Simulation summary

| formula | symmetry | case | theory | remark | result | experimental value |
|---|---|---|---|---|---|---|
| tantalum(IV) sulfide (TaS2) | - | two-dimensional (2D) nanosheet | WC | - | vacuum work function 6.05 eV | - |
| cadmium(II) chloride (CdCl2) | R-3m, No. 166 | ε_biax = -1% in the (0001) plane | PBE+D3(BJ) | - | atomic volume 24.9 Å3/atom | unstrained CdCl2 (R-3m): volume 24.94 Å³/atom (diffraction) |
| ordered Ge0.5Si2.5C | Pmm2, No. 25 | +1% biaxial strain in (001), no Poisson relaxation | PBE+D3 | - | theoretical band gap Eg 0.00 eV | - |
| Sn2SiGeTe8 | Pmmm, No. 47 | - | PET-OMat-S (machine-learned potential) | - | formation enthalpy 0.15 eV per atom | - |
| MgZnSe2 | P3m1 | +1% uniaxial strain along [1-100] | DFT-PBE | - | theoretical minimum direct energy gap 1.513 eV | - |
| Li2Sn | Fm-3m | - | LDA (VWN) | - | theoretical band gap Eg 0.00 eV | - |
| antiperovskite Sc3BIn | Pm-3m, No. 221 | - | DFT-PBE | doubtful: differences from other cells or methods may come from unequal k-meshes, smearings or other settings | longitudinal wave speed cL in a polycrystal 5.996 km s⁻¹; transverse sound velocity vt of the polycrystalline aggregate 3.607 km s⁻¹; ΘD (elastic) 433.0 K | - |
| Zr2GeSiO8 | C2/m, No. 12 | - | DFT (LDA) | - | mass density 5.421 g cm⁻³; mean NN distance 1.861 angstrom; lattice constant a 9.157 angstrom; unit-cell parameter b 5.987 angstrom; c-axis lattice parameter 4.595 angstrom; angle β between the conventional lattice vectors a and c 91.23 ° | - |
| CrTiCN | Cm, No. 8 | ε_biax = -1.2% in the (001) plane | MACE-MPA-0 (machine-learned potential) | - | strain energy Es 3.205 meV atom⁻¹; half-trace of the in-plane stress tensor (compression negative) -5.002 GPa | - |
| La3Co2 | R-3, No. 148 | with the lattice vectors of La3Ir2 | DFT-PBEsol | - | average DOS within approximately ±0.4 eV of the Fermi level 1.090 states/eV per atom | - |
| LiCaInF6 | P-31c, No. 163 | with the lattice vectors of LiCaGaF6 | DFT-PBE | - | mean NN distance 2.025 angstrom; average nearest-neighbor distance at the 6-coordinate In site 2.076 angstrom | - |
| Cd3SeTe2 | P3m1, No. 156 | ε_[0001] = -1.2%, uniaxial | DFT (LDA) | - | lowest zone-centre optic mode frequency (negative when imaginary) 28.53 cm^-1 | - |
| demicheleite-(Br) (bismuth sulfide bromide) | - | ε_biax = -4.5% in the (100) plane | PBE+D3(BJ) | - | atomic volume 25.4 Å3/atom | unstrained BiSBr (Pnma): volume 26.00 Å³/atom (diffraction) |
| B2 AlRu | - | - | DFT-PBE | - | formation enthalpy -0.64 eV per atom | formation enthalpy -120 kJ/mol, or -0.64 eV/atom |
| LuPdIn | P-62m, No. 189 | ε_biax = -2% in the (0001) plane | DFT-r2SCAN | - | lattice constant a 7.474 angstrom; c-axis lattice parameter 3.812 angstrom; mass density 10.70 g cm⁻³; mean NN distance 2.821 angstrom; d_min(In–first shell) 2.727 angstrom; longest In bond length in the first coordination shell 2.801 angstrom | unstrained LuPdIn (Fe2P type, P-62m): a = 7.629, c = 3.684 Å |
| LiAgAuSn | F-43m, No. 216 | - | optB88-vdW | doubtful: it includes the strain energy of another functional's geometry | formation enthalpy -0.24 eV per atom | - |